Calculated properties

Task: estimate the DFT-PBE result for NbVS5 (Pmn21).
Answer: ρ 2.343 g/cm3, avg. NN distance rNN 2.197 Å, lattice parameter a 4.449 Å, cell length b 6.809 Å, unit-cell parameter c 14.23 Å and average S-site bond length (first coordination sphere) 2.319 Å

Q: What does HSE06@PBE give for CdZnSSe (P3m1)?
A: The calculated energy gap is 2.00 eV.
In experiments on Cd0.5Zn0.5S0.5Se0.5 (wurtzite, P63mc), the band gap is 2.45 eV (film, 300 K, optical transmission).

Q: What does DFT (LDA) give for a two-dimensional crystal of Bi2S3 (+1% biaxial strain in its plane)?
A: The average electron effective mass is 0.14 m0.

Q: What does DFT-PBEsol give for BeCdNCl (P3m1)?
A: The lattice parameter a is 3.589 Å, the unit-cell parameter c is 6.162 Å, the ρ is 4.128 g/cm3, the avg. NN distance rNN is 1.881 Å, the min. Cd–1NN distance is 2.156 Å and the longest Cd bond length in the first coordination shell is 2.156 Å.

Q: What does DFT-PBE give for CoFe3B2 (Fmm2)?
A: The formation energy from the elements is -0.30 eV atom⁻¹.

Task: estimate the optB88-vdW result for HfMoN2 (P-6m2) (+1.5% biaxial strain in the (11-20) plane).
Answer: cell volume per atom 11.1 Å³/atom

Q: What does DFT-PBE give for SrAl2ZrO6 (R32) (on the lattice of BaAl2ZrO6)?
A: The avg. NN distance rNN is 2.012 Å and the mean bond length between the Sr site and its 12 nearest neighbours is 2.742 Å.

Task: estimate the DFT-r2SCAN result for NiO (R-3m) (+3% biaxial strain in the (0001) plane).
Answer: calculated energy gap 2.28 eV
In the lab, unstrained NiO (R-3m) shows a band gap of 4.0 eV (powder, O K-edge x-ray emission and absorption).

Task: estimate the DFT-r2SCAN result for full-Heusler MnCo2Ga.
Answer: Debye temperature derived from elastic moduli 495.1 K
In the lab, it shows a Debye temperature of 360 K (L21 full Heusler, single crystal, calorimetric, specific heat).

Q: What does DFT-PBE give for Co3PtGeSi3 (R3) (+1.2% biaxial strain in the (0001) plane)?
A: The lattice parameter a is 6.540 Å, the unit-cell parameter c is 8.012 Å, the ρ is 8.875 g/cm3, the avg. NN distance rNN is 2.377 Å, the min. Co–1NN distance is 2.357 Å and the longest Co bond length in the first coordination shell is 2.880 Å.

Task: estimate the HSE06@PBE result for SnSiO4 (P2) (+1.2% biaxial strain in the (100) plane).
Answer: calculated energy gap 3.99 eV

Q: What does GW (G0W0@PBEsol) give for ferroelectric LiTaO3 (+2.4% biaxial strain in the (11-20) plane)?
A: The calculated minimum direct band gap is 5.328 eV.
In the lab, unstrained LiTaO3 (R3c) shows a smallest direct gap of 4.9 eV (298 K).

Task: estimate the rVV10 result for Cd3NiO4 (I4mm).
Answer: cell volume per atom 12.9 Å³/atom

Q: What does DFT-PBE give for perovskite CaHfO3 (+1.5% biaxial strain in the (100) plane, other dimensions held)?
A: The calculated minimum direct band gap is 4.710 eV.

Task: estimate the DFT-PBEsol result for LiNiOS (R3m).
Answer: cell volume per atom 11.0 Å³/atom

Task: estimate the B3LYP result for ScBi2GaO6 (R3).
Answer: calculated energy gap 4.68 eV